Calculated properties

orthorhombic TiPdSi₂ (Pmc2₁), -1.5% biaxial strain in the (001) plane
functional: GGA-PBEsol
lattice parameter along the a axis: 3.675 Å
cell parameter along the b axis: 4.686 Å
unit cell dimension c: 6.664 Å
theoretical density: 6.090 g/cm³
mean nearest-neighbor separation: 2.424 Å
shortest Si–neighbor distance in the first coordination shell: 2.418 Å

triclinic Cd₂SnGeAs₄ (P1)
functional: r²SCAN
V/N: 27.1 Å³ per atom

In (I4/mmm), at 8 GPa
functional: PET-OMat-S (machine-learned potential)
V/N: 23.5 Å³ per atom
lab value: In (I4/mmm) at ambient pressure: volume 26.02 Å³/atom (diffraction)

Mn2Co4InAl (R-3m)
functional: MACE-MPA-0 (machine-learned potential)
GH: 81.30 GPa
VRH Young's modulus: 208.0 GPa
c11: 300.0 GPa
c12: 97.04 GPa
c13: 76.52 GPa
c33: 313.0 GPa

Co7NiP4 (Pm)
functional: GGA-PBE
formation enthalpy: -0.55 eV atom⁻¹

In5PSb4 (R3m)
functional: PET-OMat-S (machine-learned potential)
formation enthalpy: -0.10 eV atom⁻¹

ZrSeTe, 2D sheet, +1.5% biaxial strain in its plane
functional: GGA-PBE
density of states within about 0.2 eV of the Fermi energy: 0.152 states/eV per atom
total energy per atom referenced to zero strain: 3.221 meV/atom
mean in-plane stress (σxx + σyy)/2 (negative in compression): 0.896 N/m

Li4I3Cl (Pm-3m)
functional: PET-MAD-S 1.6+D3(BJ) (machine-learned potential)
V/N: 23.8 Å³ per atom

Cs2Sn2Cl3Br3 (P4mm)
functional: GGA-PBEsol
directionally averaged hole effective mass (harmonic mean): 0.148 m_e

monoclinic SrCa₂Fe₆As₆ (C2/m)
functional: GGA-PBE
maximum local spin moment: 0.000 μB

orthorhombic HfZr₂TiS₈ (Pmm2)
functional: GGA-PBEsol
formation enthalpy: -1.23 eV atom⁻¹

SnSi11 (P-4m2), +1% biaxial strain in the (001) plane
functional: r²SCAN
remark: without LO-TO splitting
highest optical phonon frequency at Γ: 497 cm-1

Pb6HgZnTe8 (P2/m)
functional: optB88-vdW
V/N: 35.7 Å³ per atom

monoclinic In₃TeSeS (Cm)
functional: r2SCAN+rVV10
directionally averaged hole effective mass (harmonic mean): 0.235 m_e

monoclinic Zn₃HgS₂Se₂ (Cm)
functional: HSE06@PBE
theoretical electronic band gap: 1.62 eV

rhombohedral SnZnSSe (R3m)
functional: MACE-MPA-0 (machine-learned potential)
c11: 51.01 GPa
c12: 27.13 GPa
c13: 14.74 GPa
c33: 41.57 GPa
c44: -15.93 GPa

monoclinic Cu₂Al₂S₃Se (C2)
functional: GW (G₀W₀@PBE)
theoretical Eg^dir: 2.280 eV

hexagonal HfMoN₂ (P-6m2), +2.4% biaxial strain in the (11-20) plane, other dimensions held
functional: GGA-PBE
remark: doubtful
total energy per atom referenced to zero strain: 27.65 meV/atom

tetragonal WO₂ (P4₂/mnm), on the lattice of SnO2
functional: GGA-PBEsol
wavenumber of the lowest-lying optical phonon at the Brillouin zone centre (negative if imaginary): -360.9 cm-1

cubic MnS₂ (Pa-3)
functional: GGA-PBEsol
theoretical density: 4.891 g/cm³
mean nearest-neighbor separation: 2.262 Å
lattice parameter along the a axis: 5.448 Å
average Mn-site bond length (6 nearest neighbors): 2.268 Å
lab value: MnS2 (hauerite (pyrite type), Pa-3): density 3.463 g/cm³ (natural mineral, specific gravity)

hexagonal HfAg₃ (P6₃/mmc)
functional: PET-OMat-S (machine-learned potential)
bulk modulus K: 104 GPa

cubic CoSe2 (Pa-3), +2% uniaxial strain along [111]
functional: GGA-PBEsol
theoretical electronic band gap: 0.00 eV
lab value: unstrained CoSe2 (Pa-3): band gap 0 eV (a metal, no gap)

cubic Ni₂AgSn (Fm-3m)
functional: GGA-PBEsol
c44: 81.14 GPa
Hill-averaged Poisson ratio: 0.395

monoclinic InGaAl₄N₆ (Cm), -3% biaxial strain in the (010) plane
functional: HSE06@PBE
theoretical electronic band gap: 3.67 eV